{"compound": "Pt2 Si2 Y1", "space_group": "I4/mmm", "experiment": "Pt2 Si2 Y1 (P4/nmm): band gap = 0 eV (a metal, no gap)", "method": "DFT (r2SCAN)", "calculated band gap with SOC [eV]": 0.00}
{"compound": "As1 Na3 O3 S1", "space_group": "R3c", "method": "DFT (r2SCAN)", "electron effective mass for density of states calculations [m₀]": 0.43, "effective density of states at the conduction band edge at room temperature [per cm³]": 7.1e+18, "ΔE to next CB [eV]": 1.37, "effective mass (holes) [m₀]": 5.5, "hole density-of-states effective mass [m₀]": 15, "effective density of states in the valence band at room temperature [per cm³]": 1.4e+21}
{"compound": "Cu2InAlSe4", "space_group": "I-4", "method": "DFT (r2SCAN)", "main component V_zz of the EFG tensor at In [×10²¹ V/m²]": -1.29, "EFG asymmetry parameter η at the In site": 0.00, "absolute value of eQV_zz/h at the indium nucleus [MHz]": 24.1, "highest nuclear quadrupole resonance frequency of indium [MHz]": 4.01, "main component V_zz of the EFG tensor at Al [×10²¹ V/m²]": 0.17, "EFG asymmetry parameter η at the Al site": 0.00}
{"compound": "Fe3Sb(PO4)4", "space_group": "Pm", "method": "r²SCAN+U", "total DOS at the Fermi energy calculated with SOC [per eV per atom]": 0.11}
{"compound": "C12H18O5", "space_group": "Pc", "method": "r²SCAN+rVV10", "energy spacing of the two uppermost valence bands [eV]": 0.00}
{"compound": "Co1 Rb1 Rh1 S3", "space_group": "P21/m", "method": "DFT (r2SCAN)", "energy separation to the next valence band of the same spin [eV]": 0.01}
{"compound": "Ag1 Ga2 Mg3", "space_group": "P4/mmm", "method": "DFT (r2SCAN)", "C_abs/V of a small sphere in water (400–700 nm) [μm²/μm³]": 12, "C_abs/V of a small sphere in water (700–1350 nm) [μm²/μm³]": 0.86}
{"compound": "Ag1 Hf4 N3", "space_group": "R-3m", "method": "DFT (r2SCAN)", "C_abs/V of a small sphere in water (400–700 nm) [μm²/μm³]": 22, "C_abs/V of a small sphere in water (700–1350 nm) [μm²/μm³]": 4.1}
{"compound": "Ga7 La3 Pt4", "space_group": "C2/m", "method": "DFT (r2SCAN)", "elastic tensor component C44 [GPa]": 34.7, "elastic tensor component C55 [GPa]": 30.3, "elastic tensor component C66 [GPa]": 28.2, "elastic tensor component C15 [GPa]": -1.9, "elastic tensor component C25 [GPa]": -14.6, "elastic tensor component C35 [GPa]": 1.2}
{"compound": "RbNa(NH2)2", "space_group": "Pnma", "method": "r²SCAN+rVV10 shifted to the HSE06 gap", "optical absorption edge at 1 μm⁻¹ (direct transitions only) [eV]": 3.72, "calculated absorption onset relative to the band gap [eV]": 0.16, "optical absorption edge at 10 μm⁻¹ (direct transitions only) [eV]": 5.83, "α at 589 nm (direct transitions only) [per μm]": 0.00, "ideal PCE at 0.5 μm absorber thickness (direct transitions only) [%]": 0.6}
{"compound": "Y2Cu2Se", "space_group": "R-3m", "method": "DFT (r2SCAN)", "elastic tensor component C11 [GPa]": 126, "elastic tensor component C12 [GPa]": 72.7, "elastic tensor component C13 [GPa]": 55.3, "elastic tensor component C33 [GPa]": 109, "elastic tensor component C44 [GPa]": 20.8, "elastic tensor component C14 [GPa]": 1.3}
{"compound": "La2 Pd1 Zn5", "space_group": "Cmcm", "method": "DFT (r2SCAN)", "elastic tensor component C11 [GPa]": 132, "elastic tensor component C12 [GPa]": 43.7, "elastic tensor component C13 [GPa]": 55.8, "elastic tensor component C22 [GPa]": 109, "elastic tensor component C23 [GPa]": 54.4, "elastic tensor component C33 [GPa]": 121}
{"compound": "LaPt3P", "space_group": "P4mm", "method": "DFT (r2SCAN)", "main component V_zz of the EFG tensor at La [×10²¹ V/m²]": 0.45, "EFG asymmetry parameter η at the La site": 0.00, "absolute value of eQV_zz/h at the lanthanum nucleus [MHz]": 2.23, "highest nuclear quadrupole resonance frequency of lanthanum [MHz]": 0.479, "main component V_zz of the EFG tensor at P [×10²¹ V/m²]": -0.18, "EFG asymmetry parameter η at the P site": 0.00}
{"compound": "ZrTi", "space_group": "Pmc21", "method": "DFT (r2SCAN)", "average volume per atom [Å^3/atom]": 20}
{"compound": "Mg2RuRhAs2", "space_group": "Ibam", "method": "DFT (r2SCAN)", "arsenic 4p occupation number per atom": 4.0, "occupied As 4p band center relative to the Fermi level [eV]": -4.59}
{"compound": "CaMg2Sb2", "space_group": "P-3m1", "experiment": "density = 3.95 g/cm³ (Al2CaSi2 type, direct density measurement)", "method": "r²SCAN+rVV10", "modulus of rigidity [GPa]": 30.2, "modulus of elasticity in tension [GPa]": 74.0, "Poisson's ratio ν": 0.22, "crystallographic density D_x [g/cm^3]": 3.92, "bulk modulus under hydrostatic loading [GPa]": 44.4, "universal anisotropy index A^U": 0.09}
{"compound": "Br3 Pd1", "space_group": "C2/c", "method": "r²SCAN+rVV10", "hole effective mass along [10−1] [m₀]": 2.5, "effective mass of holes in the b direction [m₀]": 3.5, "hole effective mass at 24° from the normal to the bc plane [m₀]": 6.0}
{"compound": "Au2 Mn2 Pd7", "space_group": "Imm2", "method": "DFT (r2SCAN)", "average volume per atom [Å^3/atom]": 16}
{"compound": "Cr1 Mo1 V2", "space_group": "R-3m", "method": "DFT (r2SCAN)", "remark": "metallic, and in good metals electrons carry most of the heat", "K/μ": 1.78, "compressional wave velocity [km s⁻¹]": 5.81, "transverse sound velocity [km s⁻¹]": 3.30, "Debye velocity [km s⁻¹]": 3.66, "θ_D [K]": 457, "κ_L,min [W/m·K]": 1.2}
{"compound": "Ag2 Ca1", "space_group": "Fd-3m", "experiment": "Ag2 Ca1 (Imma): volume = 23.05 Å³/atom (diffraction)", "method": "DFT (r2SCAN)", "average volume per atom [Å^3/atom]": 22}
{"compound": "Cu1 Ga3 Sn4 Sr2", "space_group": "P-4m2", "method": "DFT (r2SCAN)", "unscreened Drude plasma frequency ħω_p [eV]": 5.12, "minimum unscreened plasma energy over polarizations [eV]": 1.71, "position of the lowest plasmon resonance [eV]": 12.40, "opaque-surface solar absorptance α_sol [%]": 38, "daylight transmittance of a 10 nm film [%]": 18, "hyperbolic bandwidth [eV]": 0.30}
{"compound": "Mn1 O6 Ra2 Th1", "space_group": "Fm-3m", "method": "r²SCAN+U", "formation enthalpy [eV/atom]": -3.0}
{"compound": "Ir1 La4 Se1 Te2", "space_group": "P2/m", "method": "r²SCAN+rVV10", "average volume per atom [Å^3/atom]": 31}
{"compound": "CeIr5", "space_group": "P6/mmm", "method": "DFT (r2SCAN)", "elastic tensor component C11 [GPa]": 361, "elastic tensor component C12 [GPa]": 194, "elastic tensor component C13 [GPa]": 168, "elastic tensor component C33 [GPa]": 516, "elastic tensor component C44 [GPa]": 112}